DFT results

When TaHf2C2N (space group P-3m1) is calculated with DFT (PBEsol), the average volume per atom is 11.5 Å^3/atom.
When TaInBa2O6 (space group Fm-3m) is calculated with SevenNet-l3i5 (machine-learned potential), the average volume per atom is 14.8 Å^3/atom.
When W2BSi (space group P-6m2) is calculated with PET-MAD-S 1.6 (machine-learned potential), the average volume per atom is 13.0 Å^3/atom.
We ran DFT (PBEsol) on ordered W0.75Mo0.25 (space group P4/mmm) and found that its average volume per atom is 15.6 Å^3/atom.
We ran DFT (r2SCAN) on CsCl-type AuLu ((001) plane strained biaxially by -1.5%) and found that its average volume per atom is 21.3 Å^3/atom. Experimentally, unstrained AuLu (Pm-3m) has a volume of 21.35 Å³/atom (diffraction).
When zinc-blende ZnS is calculated with DFT-LDA, the average volume per atom is 18.6 Å^3/atom. Experimentally, it has a volume of 20.51 Å³/atom (diffraction).
We ran DFT-LDA on Au5Nb3 (space group Im-3m) and found that its average volume per atom is 17.2 Å^3/atom.
When fcc Cu ((001) plane strained biaxially by +0.75%) is calculated with GFN1-xTB (tight binding), the average volume per atom is 14.0 Å^3/atom. Experimentally, unstrained Cu (Fm-3m) has a volume of 11.83 Å³/atom (diffraction).
We ran Stillinger-Weber (force field) on CdS (space group Cmc21) and found that its average volume per atom is 24.8 Å^3/atom. Experiment gives CdS (F-43m) a volume of 24.81 Å³/atom (diffraction).
When CoPtO2 delafossite ((0001) plane strained biaxially by +4.5%) is calculated with DFT (r2SCAN), the average volume per atom is 11.0 Å^3/atom.
When BaAlSiH (space group P3m1) is calculated with PBE+D3, the average volume per atom is 20.9 Å^3/atom.
We ran DFT (PBEsol) on Ni2HfSi2 (space group I4/mmm) and found that its average volume per atom is 13.2 Å^3/atom.
We ran optB86b-vdW on zinc-blende AlAs and found that its average volume per atom is 23.3 Å^3/atom. Experiment gives it a volume of 22.67 Å³/atom (diffraction).
When ordered Si0.5Sn0.5 (space group Imm2) is calculated with DFT (PBE), the average volume per atom is 29.7 Å^3/atom.
When B1 PbS ((001) plane strained biaxially by +3.6%) is calculated with DFT (PBE), the average volume per atom is 28.8 Å^3/atom. Measurements on unstrained PbS (Fm-3m) find a volume of 25.98 Å³/atom (200 K, diffraction).
When Pb2TeSe (space group P4/mmm) is calculated with GFN1-xTB (tight binding), the average volume per atom is 28.2 Å^3/atom.
When face-centered cubic K is calculated with SevenNet-0 (machine-learned potential), the average volume per atom is 74.9 Å^3/atom. Experiment gives K (Im-3m) a volume of 71.77 Å³/atom (66 K, diffraction).
We ran DFT (PBE) on CdHg3Se4 (space group P-43m) and found that its average volume per atom is 30.8 Å^3/atom.
When NbTaN (space group P4/nmm) is calculated with DFT (r2SCAN), the average volume per atom is 13.1 Å^3/atom.
When GaYN2 (space group P3m1) ((11-20) plane strained biaxially by -2.25%) is calculated with DFT-LDA, the average volume per atom is 14.0 Å^3/atom.
When SiC (space group P3m1) is calculated with GFN1-xTB (tight binding), the average volume per atom is 11.5 Å^3/atom. As measured, SiC (R3m) has a volume of 10.36 Å³/atom (diffraction).
We ran DFT (PBE) on cubic diamond (C) (P = 12 GPa) and found that its average volume per atom is 5.5 Å^3/atom. Experiment gives C (Fd-3m) at ambient pressure a volume of 5.67 Å³/atom (313 K, diffraction).
We ran DFT (PBEsol) on BiCs3 (space group Fm-3m) and found that its average volume per atom is 48.5 Å^3/atom.
When Al3P2Sb (space group Imm2) is calculated with TPSS, the average volume per atom is 23.4 Å^3/atom.
We ran DFT (r2SCAN) on MgAl2Se4 (space group Fd-3m) and found that its average volume per atom is 22.3 Å^3/atom.
We ran DFT-LDA on ordered Mg0.5Zn0.5O (space group R3m) ((0001) plane strained biaxially by +1.5%) and found that its average volume per atom is 11.7 Å^3/atom.
We ran PET-OMAD-S (machine-learned potential) on KO (space group P63/mmc) and found that its average volume per atom is 17.6 Å^3/atom. Measurements on KO (Cmce) find a volume of 19.10 Å³/atom (diffraction).
When CsSnP (space group P4/nmm) is calculated with RPBE+D3, the average volume per atom is 49.0 Å^3/atom.
When CrB-type VB is calculated with DFT-LDA, the average volume per atom is 8.7 Å^3/atom. In experiments on it, the volume is 9.43 Å³/atom (diffraction).
When Na2HI (space group P4/mmm) is calculated with DFT (PBE), the average volume per atom is 28.2 Å^3/atom.
We ran DFT (PBEsol) on Sn2SrSi2 (space group P-3m1) and found that its average volume per atom is 25.9 Å^3/atom.
We ran DFT (PBEsol) on TiNb3 (space group P4/mmm) and found that its average volume per atom is 17.2 Å^3/atom.